compound	symmetry	system	theory	remark	result	expt.
In<sub>4</sub>GeSb<sub>2</sub>Te	I-42m	-	CAM-B3LYP	-	computed smallest direct gap 2.336 eV	-
aluminum arsenide	-	(110) plane strained biaxially by +1.5%	GW (G0W0@HSE06)	-	computed smallest direct gap 3.030 eV	unstrained AlAs (F-43m): smallest direct gap 3.02 eV
Ga<sub>2</sub>BP<sub>3</sub>	I-4m2	keeping the Al<sub>2</sub>BP<sub>3</sub> lattice	HSE12	-	computed smallest direct gap 1.789 eV	-
FrBe2BO3F2	R32	+1% biaxial strain in the (0001) plane	BEEF-vdW	-	computed smallest direct gap 5.522 eV	-
AgAuBr<sub>2</sub>Cl<sub>2</sub>	P-1	(001) plane strained biaxially by -3%	HSE06+D3(BJ)	-	computed smallest direct gap 1.372 eV	-
Cs<sub>2</sub>K<sub>2</sub>Mg<sub>4</sub>SbAs<sub>3</sub>	I4mm	(001) plane strained biaxially by -1.5%	hybrid DFT (HSE06)	-	computed smallest direct gap 1.630 eV; energy relative to the unstrained cell 2.361 meV/atom; mean in-plane stress, positive in tension -0.827 GPa	-
NaCa<sub>2</sub>SbO	P4/mmm	-	DFT-PBEsol	-	computed smallest direct gap 0.588 eV	-
Sc<sub>5</sub>In<sub>3</sub>N<sub>8</sub>	Pmmm	-	evGW@r2SCAN	-	computed smallest direct gap 1.960 eV	-
SrPbLaTaO6	Cm	-	DD-PBE0	-	computed smallest direct gap 5.067 eV	-
Mg<sub>3</sub>Cd<sub>3</sub>Se<sub>5</sub>Te	P3m1	-	PBEsol+SOC	doubtful: the gap is so narrow that the bands may be crossed or inverted	computed smallest direct gap 0.138 eV	-
CuIn<sub>2</sub>AsTe<sub>2</sub>	I-4m2	-	B3PW91	-	computed smallest direct gap 0.766 eV	-
In<sub>2</sub>Al<sub>2</sub>NP<sub>3</sub>	Amm2	-	HISS	-	computed smallest direct gap 0.500 eV	-
MgZn<sub>4</sub>Te<sub>5</sub>	I-4	-	B3PW91	-	computed smallest direct gap 2.652 eV	-
Y<sub>2</sub>AlGaN<sub>4</sub>	C2/m	-	SCAN	-	computed smallest direct gap 2.137 eV	-
Ba<sub>2</sub>RhVO<sub>6</sub>	Fm-3m	keeping the Ba<sub>2</sub>RhTaO<sub>6</sub> lattice	hybrid DFT (HSE06)	-	computed smallest direct gap 1.547 eV	-
BaMgPO<sub>4</sub>F	C2/c	-	r2SCAN+D3(BJ)	-	computed smallest direct gap 6.030 eV	-
Al2NP	Pmn21	-	DFT-PBEsol	doubtful: the gap is so narrow that the bands may be crossed or inverted	computed smallest direct gap 0.138 eV	-
PN<sub>2</sub>F<sub>5</sub>	Immm	-	HSE06+D3(BJ)	-	computed smallest direct gap 9.430 eV	-
SbAsO4	I41/a	-	hybrid DFT (HSE06)	-	computed smallest direct gap 3.753 eV	-
Lu2AlGaN4	C2/m	on the lattice of Sc2AlGaN4	LDA (VWN)	-	computed smallest direct gap 1.273 eV	-
GaAl5Sb6	C222	-	M08-HX	-	computed smallest direct gap 3.399 eV	-
GaAl2SbAs2	Imm2	-	MN12-SX	-	computed smallest direct gap 1.716 eV	-
3R-indium monoselenide	-	-1.6% uniaxial strain parallel to [11-20]	DFT (LDA)	-	computed smallest direct gap 0.275 eV	unstrained InSe (rhombohedral, R3m): smallest direct gap 1.35 eV
In2Al2P3Sb	R3m	+1% biaxial strain in the (11-20) plane	GW (G0W0@r2SCAN)	-	computed smallest direct gap 1.167 eV	-
Y<sub>3</sub>AlSb<sub>4</sub>	R3m	-	hybrid DFT (HSE06)	-	computed smallest direct gap 1.494 eV	-
Rb<sub>2</sub>BeO<sub>2</sub>	I4/mmm	-	hybrid DFT (HSE06)	-	computed smallest direct gap 4.103 eV	-
HfZrPtSe6	P3m1	+1% biaxial strain in the (0001) plane, other dimensions held	sX-LDA	-	computed smallest direct gap 1.016 eV; energy relative to the unstrained cell 2.294 meV/atom; mean in-plane stress, positive in tension 1.700 GPa	-
β-GaS	P63/mmc	-1.5% uniaxial strain along [0001]	r2SCAN50	-	computed smallest direct gap 5.148 eV	unstrained GaS (P63/mmc): smallest direct gap 3.05 eV
MgZnSe<sub>2</sub>	P-4m2	(001) plane strained biaxially by +2.25%	hybrid DFT (HSE06)	-	computed smallest direct gap 2.731 eV	-
Ge2Si	P3m1	-2.25% biaxial strain in the (0001) plane	GW (G0W0@HSE06)	-	computed smallest direct gap 2.047 eV	-
gallium tantalate	F-43m	-	r2SCAN+D3(BJ)-ATM	-	computed smallest direct gap 5.441 eV	-
ZnPbSn<sub>2</sub>P<sub>3</sub>Sb	P1	-	hybrid DFT (HSE06)	-	computed smallest direct gap 1.116 eV	-